DFT results

Q: What does PBEsol give for a (101)-oriented Pt3V2Zn surface in P4/mmm (10.6 Å film)?
A: The electron work function is 4.50 eV.

Task: estimate the r²SCAN result for the neutral point defect V(Se) (2-fold site) in Al5As3Se3 in Pm (33-atom cell).
Answer: average outward displacement of the defect's nearest neighbors -0.334 Å and largest displacement magnitude among host-lattice atoms 0.433 Å

Q: What does PBEsol give for InPdZr6 in I4/mmm?
A: The electronic DOS in a window of about ±0.2 eV centered on the Fermi energy is 0.823 states/eV per atom, the arithmetic mean of the Voigt and Reuss shear moduli is 39.76 GPa, the modulus of elasticity (Hill average) is 106.5 GPa, the stiffness matrix element C11 is 130.2 GPa, the stiffness matrix element C12 is 95.20 GPa and the stiffness matrix element C13 is 97.00 GPa.

Task: estimate the r²SCAN result for MgCoAs in Pnma.
Answer: cell volume per atom 14.4 Å³ per atom

Task: estimate the PBEsol result for the point defect P(O) (4-fold site) in fergusonite lutetium orthoniobate in C2/c (12.5% P) (remark: doubtful).
Answer: calculated largest Eg near the Fermi energy 0.724 eV

Q: What does r2SCAN+SOC give for Br substituting for Se (site 1 of 2) in Y8Ge3TeSe4 in R-3m (1 in 8) (remark: doubtful: it includes the strain energy of another functional's geometry)?
A: The substitution energy E_sub is 1.75 eV.

Task: estimate the TM result for P substituting for Te (site 5 of 5) in Cd4Hg2SeTe5 in P3m1 (1 in 15) (remark: doubtful: it includes the strain energy of another functional's geometry).
Answer: substitution energy E_sub 1.12 eV

Task: estimate the vdW-DF3-opt2 result for a (010) film of BeZnS2 (about 7 Å thick ({110} on the underlying cubic axes), with Se for the outermost S).
Answer: calculated smallest direct gap 2.952 eV

Task: estimate the SevenNet-0 (machine-learned potential) result for CuIn2Ni2 in P-3m1 (remark: without LO-TO splitting).
Answer: highest-frequency Γ mode without LO–TO splitting 212 1/cm

Task: estimate the PBEsol+DMFT result for chromium thiochloride in Pmmn.
Answer: maximum long-time d-shell magnetic moment in the paramagnetic phase 3.124 Bohr magnetons and maximum short-time (τ = 0) d-shell moment 3.321 Bohr magnetons

Q: What does HSE06 give for Rh substituting for Mo in A15 Mo3Si in Pm-3n (1 in 24)?
A: The substitution energy E_sub is 0.68 eV.

Q: What does PBEsol give for a (100)-oriented B2LaNRh2 surface in I4/mmm (5.8 Å film)?
A: The calculated band gap Eg is 0.00 eV.

Q: What does rev-vdW-DF2 give for a neutral As interstitial in YPtAs in P63/mmc (36-atom cell)?
A: The electronic DOS in a window of about ±0.4 eV centered on the Fermi energy is 0.303 states/eV per atom.

Task: estimate the PBEsol result for the point defect Cs(Ba) in B3Ba4N6Sr in Im-3m (1 in 8).
Answer: electronic DOS in a window of about ±0.4 eV centered on the Fermi energy 0.400 states/eV per atom

Task: estimate the PET-MAD-S 1.6+D3(BJ) (machine-learned potential) result for KNaMg2Bi2 in P4mm.
Answer: cell volume per atom 30.4 Å³ per atom

Task: estimate the HSE06+D3(BJ) result for Al3GaTeSeS2 in Cm.
Answer: calculated band gap Eg 1.75 eV

Task: estimate the rVV10 result for NbW3Se5Te3 in P1.
Answer: electronic DOS in a window of about ±0.4 eV centered on the Fermi energy 0.468 states/eV per atom

Q: What does PET-OMat-S (machine-learned potential) give for the (100) surface of Pd3Se in Cmcm (3.8 Å film)?
A: The surface energy σ is 1.19 J m-2.

Q: What does PBEsol give for the point defect B(As) in AsCu3S4 in Pmn21 (1 in 4)?
A: The electronic DOS in a window of about ±0.4 eV centered on the Fermi energy is 0.375 states/eV per atom.

Q: What does LAK give for the neutral point defect N(i) in PdRuSi4 in R-3m (24-atom cell, from the pure elements) (remark: doubtful: it includes the strain energy of another functional's geometry)?
A: The E_form is -0.17 eV.

Measurements on NiWO4 (P2/c) find an optical gap of 3.0 eV (from a Tauc plot that assumes an indirect gap, at room temperature, by optical absorption, on a platelet of compacted powder).
Task: estimate the r2SCAN+rVV10 result for the point defect Se(O) (next to 1 Ni and 2 W) in wolframite-type nickel tungsten oxide (1 in 16) (remark: not the ground state).
Answer: calculated largest Eg near the Fermi energy 1.098 eV and calculated E_LUMO − E_HOMO 1.098 eV

Task: estimate the r²SCAN result for AlAs2Ba4InSn2 in Pm.
Answer: mean shortest distance from Al to any other atom 2.383 Å and mean shortest distance from In to any other atom 2.572 Å

Q: What does r²SCAN give for a (11-20)-oriented BiMg2N surface in R-3m (6.6 Å film)?
A: The mean nearest-neighbour (NN) spacing is 2.307 Å, the extent of the slab's atomic coordinates along the surface normal is 4.890 Å and the minimum nearest-neighbour distance is 1.987 Å.

Task: estimate the r²SCAN result for Cl4CrI2V in C2/m (remark: not the ground state; doubtful).
Answer: hole effective mass mh* harmonically averaged over directions 4.072 m0